First-principles data

Compound	Symmetry	Case	Method	Remark	Result	experimental value
rhombohedral Sb2Te3	R-3m	-1.6% uniaxial strain along [1-100]	rVV10	-	volume per atom 34.0 A^3/atom	unstrained Sb2Te3 (R-3m): volume = 31.97 Å³/atom (302 K, diffraction)
RhPt	P4/nmm	-	r2SCAN	-	bulk modulus K 276 GPa	-
ScY2Zn	P4/mmm	-	r2SCAN	-	volume per atom 26.1 A^3/atom	-
Cd3Hg2S2Te3	Imm2	-	r2SCAN	-	ρ 6.343 g/cm³; ⟨dNN⟩ 2.673 Å; a 4.454 Å; b lattice parameter 22.34 Å; unit cell dimension c 6.236 Å; average Hg-site bond length (4 nearest neighbors) 2.765 Å	-
Zr2TiSnS6Se2	Cm	-	HISS	doubtful	theoretical bandgap 0.54 eV	-
AuSnSb2	Cmmm	at 0.5 GPa	r2SCAN	-	softest optical mode frequency at q = 0 (negative if unstable) 39.46 cm-1	-
AuBaIn3	I4mm	-1% biaxial strain in the (110) plane	r2SCAN	-	volume per atom 27.6 A^3/atom	-
IrNiTaZn	I-4m2	-	PBEsol+DMFT	-	largest persistent d-electron local moment in the paramagnet 0.071 Bohr magnetons; maximum equal-time d-shell moment 1.017 Bohr magnetons; m*/m_band 1.156	-
Mo2W	Cmcm	-	r2SCAN	-	volume per atom 15.7 A^3/atom	-
Hg3S2Se	Cmc21	-	PBEsol	-	isotropic shear modulus μ (Hill approximation) 14.94 GPa; aggregate Young's modulus Y (VRH) 41.20 GPa; ν (Hill average) 0.379; longitudinal wave speed cL in a polycrystal 3.137 km/s; transverse wave speed cT in a polycrystalline solid 1.385 km/s; Debye temperature (elastic) 156.2 K	-
SiGe3C4	Pm	-	r2SCAN	-	volume per atom 15.2 A^3/atom	-
Al2AsSb	R3m	-1% uniaxial strain along [11-20]	MGGAC	-	theoretical bandgap 1.51 eV	-
Mg2O7Zn5	R3m	-	PBEsol	doubtful	ε∞ (isotropic average) 4.484; isotropic average of the lattice thermal conductivity tensor at room temperature 28.61 W m⁻¹ K⁻¹; in-plane (⊥ c) lattice thermal conductivity at room temperature 32.17 W m⁻¹ K⁻¹; lattice thermal conductivity κL along c at room temperature 21.47 W m⁻¹ K⁻¹; lattice thermal conductivity (κxx + κyy + κzz)/3 at room temperature with one isotope per element 30.89 W m⁻¹ K⁻¹; zero-frequency electronic refractive index (directional average) 2.118	-
Ga3Al2BAs6	P3m1	+0.8% biaxial strain in the (0001) plane	r2SCAN	-	softest optical mode frequency at q = 0 (negative if unstable) 43.79 cm-1	-
IrLaSr	P3m1	-	TPSS	-	E_form -0.29 eV atom⁻¹	-
GaAlN2	P3m1	on the lattice of InAlN2	r²SCAN0	-	theoretical Eg^dir 3.848 eV	-
Mg6S3Se2Te	P1	-	PBEsol	without LO-TO splitting	highest optical phonon frequency at Γ 340 cm-1	-
α-MoTe2	-	at 1 GPa	r²SCAN+rVV10	-	volume per atom 25.1 A^3/atom	MoTe2 (P63/mmc) at ambient pressure: volume = 24.96 Å³/atom (diffraction)
PbLaAgSeTe2	Cmcm	-	HSE06	without LO-TO splitting	highest optical phonon frequency at Γ 149 cm-1	-
I2ORu	Immm	-	optB88-vdW	-	volume per atom 25.4 A^3/atom	-
HfNiSi3Zr	Amm2	-	PBEsol	-	volume per atom 15.8 A^3/atom	-
zeta′-Au5Sn	-	-0.75% uniaxial strain along [0001]	CHGNet 0.3.0 (machine-learned potential)	without LO-TO splitting	highest optical phonon frequency at Γ 60 cm-1	-
AuCa2Pd	P4/mmm	-	HSE06	-	E_form -0.74 eV atom⁻¹	-
GeSi3	P-4m2	+1.5% biaxial strain in the (001) plane, other dimensions held	PBEsol	-	energy relative to the unstrained structure 5.670 meV per atom; direction-averaged in-plane stress σip (positive for tension) 2.902 GPa	-